Computed values

## CaMgAu2Sn in I-4m2, on the lattice of SrMgAu2Sn
HSE06 hybrid DFT results
computed band gap: 0.00 eV

## LaScO3 (lanthanum scandium oxide) in P-6m2, hexagonal, at the lattice parameters of LaYO3
DFT-LDA results
computed band gap: 1.15 eV
experiment: unstrained LaScO3 (Pnma): band gap 6.0 eV (onset of optical conductivity)

## GaAl3N2Bi2 in Cmm2, orthorhombic
HSE06 hybrid DFT results
computed band gap: 0.00 eV

## Cd2SnO4 in Pbam
HSE06 hybrid DFT results
computed band gap: 2.09 eV

## La4Se3S3 in Pmc2_1, orthorhombic
HSE06 hybrid DFT results
computed band gap: 1.53 eV

## CN in Pnnm, +0.5% biaxial strain in the (010) plane
HSE06 hybrid DFT results
computed band gap: 5.24 eV

## SnLiCsBr4Cl2 in C2, monoclinic, ε_biax = -3% in the (001) plane, all other strains zero
r2SCAN meta-GGA results
computed band gap: 2.70 eV

## NiCaC in P4_2/mmc, tetragonal, at the lattice parameters of CaNiN
HSE06 hybrid DFT results
computed band gap: 0.00 eV

## HfSe2I2 in C2/m, monoclinic
HSE06+D3(BJ) results
computed band gap: 1.89 eV

## MgGeN2 (magnesium germanium nitride) in R3m, rhombohedral, under uniaxial strain of +1% in the [0001] direction, other dimensions fixed
HSE06 hybrid DFT results
computed band gap: 1.48 eV
experiment: MgGeN2 (Pna21): band gap 4.28 eV (film, optical transmittance)

## CuLiTi4 in Cmmm, orthorhombic
r²SCAN+SOC results
computed band gap: 0.00 eV

## InTlK2Cl8 in I-4, tetragonal, at 1 GPa
AM05 results
computed band gap: 2.70 eV

## SbGa2Al3As6 in P3m1, trigonal
HISS results
computed band gap: 0.24 eV

## SnHgNa2SeS3 in P1, triclinic
HSE06 hybrid DFT results
computed band gap: 2.41 eV

## AuAgTi6 in Pm-3, cubic
HSE06 hybrid DFT results
computed band gap: 0.00 eV

## Cu4Sc3Si2 in P-62m, hexagonal, at the lattice parameters of Sc3Zn4Si2
r2SCAN meta-GGA results
computed band gap: 0.00 eV

## HfPt2Au in I4/mmm, +0.5% biaxial strain in the (001) plane
HSE06 hybrid DFT results
computed band gap: 0.00 eV

## Al5MoNbTi in P4/mmm, tetragonal
HSEsol results
computed band gap: 0.00 eV

## K5AuO2Se in P4/mmm, on the lattice of K5AuO2Te
DFT (PBEsol) results
computed band gap: 1.53 eV

## Al2InP2N in I-4m2, tetragonal
CAM-B3LYP results
computed band gap: 4.03 eV

## Zn6Cu in Fm-3m, cubic
DFT (PBEsol) results
computed band gap: 0.00 eV

## SrO2 (strontium dioxide) in Cmcm, orthorhombic, ε_[001] = +0.75%, uniaxial
evGW@r²SCAN results
computed band gap: 6.36 eV

## Sn2Y2La2O in I4/mmm, tetragonal
HSE06 hybrid DFT results
computed band gap: 0.00 eV

## Al3W3Nb2TaTi3 in Cmm2, orthorhombic
rSCAN results
computed band gap: 0.00 eV

## RbH2PO3S in Cm, on the lattice of KH2PO3S
TPSS results
computed band gap: 5.24 eV

## CdThNAs in R-3m, rhombohedral, ε_[11-20] = -0.75%, uniaxial
DFT (PBEsol) results
computed band gap: 0.35 eV

## TlScSe2 in P6_3/mmc, hexagonal, at the lattice parameters of YTlSe2
DD-RSH-CAM results
computed band gap: 1.46 eV

## RbMgAuSe2 in P2/c
HSE06 hybrid DFT results
computed band gap: 3.01 eV

## Ti4Bi2Sb5As in Amm2, +1.2% biaxial strain in the (010) plane
HSE06 hybrid DFT results
computed band gap: 0.00 eV

## NiIn in P6/mmm, on the lattice of CuIn
DFT-LDA results
computed band gap: 0.00 eV

## SrAg2GeS4 in I222
DFT (PBEsol) results
computed band gap: 0.29 eV
experiment: SrAg2GeS4 (tetragonal): band gap 1.73 eV

## Bi2SeS in R3m, rhombohedral
GAM results
computed band gap: 0.00 eV